DFT results

DFT (PBEsol) predicts that Ru2SrBaO6 (#38) (under uniaxial strain of +0.8% in the [100] direction) has a density of electronic states g(E) within roughly 0.2 eV on either side of the Fermi level of 0.650 states/eV per atom, a strain-induced change in total energy of 0.572 meV per atom and an applied uniaxial stress (σ > 0 for tension) of 2.040 GPa.

HSEsol gives an atomically thin sheet of BiSbSeTe2 (in-plane εxx = εyy = +2%) a calculated bandgap of 0.90 eV.

DFT-LDA predicts that TiNiSi (F-43m) (-3.6% biaxial strain in the (110) plane) has a strain-induced change in total energy of 46.69 meV per atom and an average in-plane stress (tensile positive) of -15.54 GPa.

DFT (PBE) predicts that Ge3C (#160) (under 12 GPa pressure) has an electronic DOS g(EF) of 0.170 states/eV per atom and a Fermi velocity averaged over the Fermi surface of 6.232 10⁵ m/s.

DFT (PBE) gives TaWZrC3 (#156) (using the TiWTaC3 cell parameters) a density of electronic states g(E) within roughly 0.2 eV on either side of the Fermi level of 0.312 states/eV per atom.

RPBE gives Ti2YLaO6 (#123) a density of electronic states g(E) within roughly 0.2 eV on either side of the Fermi level of 0.407 states/eV per atom.

When SiC (R3m) is measured, the volume is 10.34 Å³/atom (diffraction). RPBE predicts that SiC (P-6m2) has a mean atomic volume of 9.4 Å³ per atom.

DFT (PBEsol) predicts that TaSiC2 (#156) has a density ρ of 7.943 g/cm^3, a ⟨dNN⟩ of 1.961 angstrom, a cell length a of 3.207 angstrom, a unit-cell edge length c of 16.41 angstrom and an average nearest-neighbor distance at the 4-coordinate Ta site of 2.065 angstrom.

r2SCAN meta-GGA predicts that SnTiS4 (P3m1) (on the lattice of SnGeS4) has a calculated bandgap of 0.69 eV.

PBE0@PBE gives MgCdTe2 (P3m1) (+3% uniaxial strain along [11-20]) a calculated minimum direct band gap of 2.800 eV.

PET-MAD-S 1.6 (machine-learned potential) predicts that ordered Zr0.5Hf0.5O2 (#115) has a mean atomic volume of 11.2 Å³ per atom.

DFT (PBEsol) predicts that RuHfLaKO6 (#216) has a calculated bandgap of 0.00 eV.

PET-OMAD-S (machine-learned potential) gives CuAgZr4 (#12) an arithmetic mean of the Voigt and Reuss shear moduli of 34.62 GPa, an isotropic Young's modulus in the Voigt–Reuss–Hill (VRH) scheme of 93.66 GPa, a polycrystalline Poisson's ratio ν (Hill average) of 0.353, a longitudinal acoustic velocity (polycrystalline average) of 4.493 km s⁻¹, a polycrystalline transverse sound velocity of 2.143 km s⁻¹ and a Debye temperature from elastic constants of 265.7 K.

DFT-LDA gives Li2TeO3 (#9) a cell length a of 5.414 angstrom, a unit-cell parameter b of 9.251 angstrom, a unit-cell edge length c of 6.119 angstrom, a density ρ of 4.471 g/cm^3, a ⟨dNN⟩ of 1.910 angstrom and a β angle of the conventional unit cell of 113.3 deg.

r2SCAN meta-GGA predicts that Pd4Ge2Si3 (#38) has a formation energy per atom of -0.13 eV per atom.

DFT (PBEsol) predicts that VMnAs2Br2 (#6) (applied [010]–[001] shear of +4.5%) has a ⟨dNN⟩ of 2.433 angstrom, a min. As–1NN distance of 2.374 angstrom and a distance from As to its farthest first-shell neighbor of 2.438 angstrom.

PBE+D4 gives an atomically thin sheet of ordered AlSe0.5S0.5 an electron affinity (EA) of 3.94 eV.

DFT-LDA gives CrInO3 (#161) ((11-20)-plane biaxial strain: +1%) a net spin moment of 0.60 μB/atom.

MACE-MPA-0+D3(BJ) (machine-learned potential) predicts that Zr3Hf3Si2O16 (#5) has a formation energy per atom of -3.50 eV per atom.

MACE-MPA-0 (machine-learned potential) gives Hg4S2SeTe (#156) an arithmetic mean of the Voigt and Reuss shear moduli of 13.26 GPa, an isotropic Young's modulus in the Voigt–Reuss–Hill (VRH) scheme of 35.84 GPa, a single-crystal elastic constant C11 of 57.46 GPa, a single-crystal elastic constant C12 of 33.66 GPa, a single-crystal elastic constant C13 of 27.41 GPa and a single-crystal elastic constant C33 of 70.83 GPa.

DFT-LDA predicts that CuZn2AlSe4 (I-42m) has a Debye temperature from elastic constants of 296.7 K.

MACE-MPA-0 (machine-learned potential) predicts that Ni4CoFe3Mn2 (#99) has an incompressibility of 131 GPa.

DFT (PBEsol) predicts that TiZrBa2O6 (#123) (under 4 GPa pressure) has a me* of 0.59 mₑ.

SevenNet-0 (machine-learned potential) gives Ti2SrCaO6 (#123) (under 6 GPa pressure) a mean atomic volume of 11.6 Å³ per atom.

DFT (PBE) gives ordered Ga0.5Al0.5P (#115) a cell length a of 3.896 angstrom, a unit-cell edge length c of 5.499 angstrom, a density ρ of 3.156 g/cm^3, a ⟨dNN⟩ of 2.382 angstrom, a min. P–1NN distance of 2.380 angstrom and a distance from P to its farthest first-shell neighbor of 2.388 angstrom.

DFT (PBEsol) predicts that In2GaYN4 (Pm) has a lowest zone-centre optic mode frequency (negative when imaginary) of 83.01 cm⁻¹.

DFT (PBEsol) gives ordered GaSb0.75P0.25 (#215) a density of electronic states g(E) within roughly 0.2 eV on either side of the Fermi level of 0.035 states/eV per atom.

DFT (PBEsol) gives MgHfO3 (R32) a calculated bandgap of 4.70 eV.

Experimentally, Ag3PS4 (Pmn21) has a = 7.647, b = 6.858, c = 6.506 Å (diffraction, on the paper's own axes). r2SCAN meta-GGA predicts that Ag3PS4 (#31) ((001)-plane biaxial strain: +2.4%) has a cell length a of 7.800 angstrom, a unit-cell parameter b of 7.100 angstrom, a unit-cell edge length c of 6.285 angstrom, a density ρ of 4.607 g/cm^3, a ⟨dNN⟩ of 2.242 angstrom and a min. P–1NN distance of 2.046 angstrom.

DFT (PBE) gives InAgSTe (#1) (P1 configuration, 58% heteroatomic pairs) a mean atomic volume of 29.8 Å³ per atom.

DFT (PBE) gives RuSe2 (#58) a lowest zone-centre optic mode frequency (negative when imaginary) of 123.0 cm⁻¹.

PBE+D3(BJ) gives HfTiI8 (P2) (-0.5% uniaxial strain along [010]) a cell length a of 6.905 angstrom, a unit-cell parameter b of 8.199 angstrom, a unit-cell edge length c of 7.069 angstrom, a density ρ of 5.424 g/cm^3, a ⟨dNN⟩ of 2.713 angstrom and a min. I–1NN distance of 2.582 angstrom.